Computed values

HSE06@PBE gives an ultrathin sheet of Sb$_{2}$S$_{3}$ (diantimony trisulfide) (in the Sb$_{2}$Se$_{3}$ lattice) a calculated band gap of 1.37 eV. PBE0@PBE predicts that tetragonal ZrOS (zirconium oxide sulfide) (P-4m2) (P = 5 GPa) has a calculated band gap of 3.55 eV. PBE+D3(BJ) gives trigonal BiPTe (P3m1) a calculated band gap of 0.00 eV. HSE06@PBE predicts that beta-Ca$_{3}$Al$_{2}$N$_{4}$ (uniaxially strained by +2% along [001]) has a calculated band gap of 4.08 eV. rSCAN gives rhombohedral Bi$_{2}$FeAlSe$_{6}$ (R3) a calculated band gap of 0.16 eV. GLLB-SC predicts that rhombohedral ordered Mg$_{0.5}$Cd$_{0.5}$S (R-3m) (uniaxially strained by -0.8% along [11-20]) has a calculated band gap of 2.78 eV. GW (G0W0@PBE) predicts that α-tellurium(IV) oxide (P4$_{1}$2$_{1}$2) (uniaxially strained by -3.6% along [110]) has a calculated band gap of 3.72 eV. Experiment gives unstrained TeO2 (P41212) a band gap of 3.58 eV (powder, 295 K, diffuse reflectance). PBE gives rhombohedral FeZnTe$_{2}$ (R3m) (remark: not the ground state) a calculated band gap of 0.00 eV. HSE06@PBE predicts that monoclinic SnHfSiO$_{6}$ (P2) has a calculated band gap of 5.25 eV. LDA gives Hf$_{2}$SC MAX phase (P6$_{3}$/mmc) a calculated band gap of 0.00 eV. GW (G0W0@LDA) gives rutile-type CaBr2 (P42/mnm) a calculated band gap of 6.61 eV. LDA gives TiHfCN (P4/mmm) (+1.6% uniaxial strain along [001]) a calculated band gap of 0.00 eV.